First-principles data

HSE06 run on CsPN2 (Fd-3m) finished: calculated smallest valence-to-conduction band gap at the same k-point = 4.300 eV
revM11 run on ZnAs (Pbca), at 16 GPa (remark: doubtful) finished: calculated smallest valence-to-conduction band gap at the same k-point = 6.284 eV
PBEsol run on Bi2Se3 (P21/m), -1.5% biaxial strain in the (100) plane finished: calculated smallest valence-to-conduction band gap at the same k-point = 0.864 eV; vs expt.: unstrained Bi2Se3 (R-3m): band gap = 0.29 eV
DD-r2SCANH run on calcite-type MgCO₃, at 10 GPa finished: calculated smallest valence-to-conduction band gap at the same k-point = 9.846 eV
HSE06 run on Cd₂BeTe₃ (P3m1), +1.2% biaxial strain parallel to (0001) finished: calculated smallest valence-to-conduction band gap at the same k-point = 1.924 eV
HSE06 run on RbNaZnO2 (C2/c), on the lattice of KNaZnO2 finished: calculated smallest valence-to-conduction band gap at the same k-point = 3.599 eV
HSE06 run on ordered Sc₀.₂₅In₀.₂₅Ga₀.₅N (P3m1), at 1.5 GPa finished: calculated smallest valence-to-conduction band gap at the same k-point = 2.261 eV
PBEsol+D3(BJ) run on AgAlSe2 (P3m1), +1.5% uniaxial strain along [1-100] finished: calculated smallest valence-to-conduction band gap at the same k-point = 1.108 eV; vs expt.: unstrained AgAlSe2 (I-42d): band gap = 2.7 eV (powder, diffuse reflectance)
HSE06 run on Mg5S3SeTe (Imm2) finished: calculated smallest valence-to-conduction band gap at the same k-point = 2.817 eV, modulus of rigidity (Hill average) = 18.08 GPa, Hill-averaged Young's modulus = 48.58 GPa, isotropic Poisson ratio (VRH) = 0.343, vL (polycrystal) = 5.224 km s⁻¹, transverse acoustic velocity vT in polycrystalline form = 2.551 km s⁻¹
PBEsol run on NaHS (R3m) finished: calculated smallest valence-to-conduction band gap at the same k-point = 3.116 eV
optB88-vdW run on Ba2SSe (R-3m) finished: calculated smallest valence-to-conduction band gap at the same k-point = 2.470 eV
HSE12 run on ordered Ta₀.₇₅Nb₀.₂₅CoGe (P4̄3m) finished: calculated smallest valence-to-conduction band gap at the same k-point = 2.191 eV
HSE06 run on Pb2AlTaO6 (Fm-3m), at 4.5 GPa finished: calculated smallest valence-to-conduction band gap at the same k-point = 3.758 eV
r²SCAN run on HfZnF₆ (R3̄) finished: calculated smallest valence-to-conduction band gap at the same k-point = 7.428 eV
HSE06 run on ordered Hg₀.₂Mg₀.₈S₀.₂Te₀.₈ (R3m) finished: calculated smallest valence-to-conduction band gap at the same k-point = 1.405 eV, hole effective mass (harmonic mean over directions) = 0.286 m_0
HSE06 run on SrB₂PtO₆ (R3̄), (112̄0)-plane biaxial strain: +3%, cell clamped out of plane finished: calculated smallest valence-to-conduction band gap at the same k-point = 3.995 eV
PBEsol run on ordered Sc₀.₅In₀.₂₅Ga₀.₂₅N (R3m), ε = +2.4% along [0001], all other strain components zero finished: calculated smallest valence-to-conduction band gap at the same k-point = 1.251 eV
LDA run on Sr4AsBiO (I4mm), on the lattice of Sr4PBiO finished: calculated smallest valence-to-conduction band gap at the same k-point = 1.054 eV
r2SCAN+rVV10 run on Al2PSb (R3m), -3% biaxial strain in the (10-10) plane finished: calculated smallest valence-to-conduction band gap at the same k-point = 0.585 eV
HSE06 run on ordered AgGaS₁.₅Te₀.₅ (C2) finished: calculated smallest valence-to-conduction band gap at the same k-point = 1.899 eV
HSEsol run on pyrite-type RuTe₂, at 3 GPa finished: calculated smallest valence-to-conduction band gap at the same k-point = 0.948 eV
DD-PBE0 run on InTlThF₆ (P6̄), -1.5% biaxial strain parallel to (0001) finished: calculated smallest valence-to-conduction band gap at the same k-point = 4.281 eV
HSE06 run on MgSr₅O₆ (C2/m), +2% biaxial strain parallel to (100) finished: calculated smallest valence-to-conduction band gap at the same k-point = 4.814 eV
HSE06 run on zircon-type ZrSiO₄, +4.5% biaxial strain parallel to (110) finished: calculated smallest valence-to-conduction band gap at the same k-point = 6.353 eV
M06-SX run on cubic perovskite PbCsCl₃ finished: calculated smallest valence-to-conduction band gap at the same k-point = 3.190 eV
PBEsol run on ordered PbZr₀.₅Ti₀.₅O₃ (Cm), -1.5% biaxial strain parallel to (010) finished: calculated smallest valence-to-conduction band gap at the same k-point = 2.538 eV
mTASK run on VGa₃O₇ (R3m) finished: calculated smallest valence-to-conduction band gap at the same k-point = 4.292 eV
HSE06 run on orthorhombic SnS (Pnma) finished: calculated smallest valence-to-conduction band gap at the same k-point = 1.692 eV; vs expt.: smallest direct gap = 1.3 eV (orthorhombic)
LAK run on AuLaPbSeTe₂ (Cmcm), in the unit cell of PbLaAgSeTe₂ finished: calculated smallest valence-to-conduction band gap at the same k-point = 1.113 eV
HISS run on SnPbS₂ (R3̄m) finished: calculated smallest valence-to-conduction band gap at the same k-point = 0.392 eV
DD-PBE0 run on ordered Ge₀.₅Si₀.₅O₂ (P222₁), in the unit cell of SnSiO₄ finished: calculated smallest valence-to-conduction band gap at the same k-point = 8.616 eV
HSE06 run on HgPb₅Se₄Te₂ (P6̄m2) finished: calculated smallest valence-to-conduction band gap at the same k-point = 1.173 eV